DFT results

Formula	Symmetry	Case	Method	Remark	Volume per atom [Å³/atom]	lab value
Hf₂ZrGeO₈	I4̄2m	-	MACE-MPA-0 (machine-learned potential)	-	11.1	-
InGa₃N₂As₂	R3m	at 12 GPa	BEEF-vdW	-	15.8	-
cubic perovskite CsPbCl₃	-	+3% uniaxial strain along [110]	r2SCAN meta-GGA	-	36.8	unstrained CsPbCl3 (Pm-3m): volume 35.22 Å³/atom (diffraction)
BC8 Si	-	+2.4% uniaxial strain along [001]	modified Tersoff (force field)	-	18.0	unstrained Si (Ia-3): volume 18.26 Å³/atom (diffraction)
NbRuSi	P6̄2m	-	PET-MAD-S 1.6 (machine-learned potential)	-	14.6	-
C18H12N6NiS4	P-1	-	r²SCAN+D3(BJ)	-	12.2	volume 12.44 Å³/atom (100 K, diffraction)
Fe₄Ir₂GaSn	P4̄m2	-	DFT (PBEsol)	-	13.3	-
Ru₆CuRhAl₁₆	C2/m	+2% biaxial strain in the (001) plane	r2SCAN meta-GGA	-	14.1	-
LuMn₆Se₈	Fm3̄m	-1% uniaxial strain along [111]	DFT (PBEsol)	not the ground state	28.0	-
Ga₅Al₃Se₅S₃	P3m1	-0.75% uniaxial strain along [1-100]	r²SCAN+D3(BJ)	-	23.3	-
β-ZrSi	Cmcm	-1% uniaxial strain along [001]	DFT (PBEsol)	-	17.2	unstrained ZrSi (Cmcm): volume 17.49 Å³/atom (diffraction)
Lu2Sc6SbAs7	Imm2	+2% uniaxial strain along [010]	r2SCAN meta-GGA	-	22.1	-
MnS	Fm3̄m	-	PET-OMat-S (machine-learned potential)	not the ground state	15.4	volume 17.82 Å³/atom (diffraction)
Ag₂F₃	R3̄c	started as R-3	DFT (PBEsol)	-	14.2	-
La₃In₄Ge₂	C2/m	-	MACE-MPA-0 (machine-learned potential)	-	28.1	-
Cu3As	Pm-3m	-	DFT (PBEsol)	-	22.8	Cu3As (P-3c1): volume 13.48 Å³/atom (diffraction)
Cd5HgS5Te	P3m1	at 4 GPa	r2SCAN meta-GGA	-	25.4	-
CoNi₃PbGe	P3m1	-	DFT (PBEsol)	-	13.2	-
LiNbO₂	P6₃/mmc	-3% uniaxial strain along [1-100]	r2SCAN meta-GGA	-	9.3	unstrained LiNbO2 (P63/mmc): volume 9.66 Å³/atom (diffraction)
Li6PO5Br	F-43m	+1.5% biaxial strain in the (001) plane	DFT (PBEsol)	-	11.1	-
rhombohedral AgBiSe₂	R3̄m	-	MACE-MPA-0 (machine-learned potential)	-	25.3	volume 24.77 Å³/atom (diffraction)
IrPtPdSi₃	P4mm	-	DFT-LDA	-	13.6	-
InGa₅N₅As	P3m1	-	r²SCAN+rVV10	-	13.8	-
K₂MnF₄	I4/mmm	-	SevenNet-0 (machine-learned potential)	-	17.3	-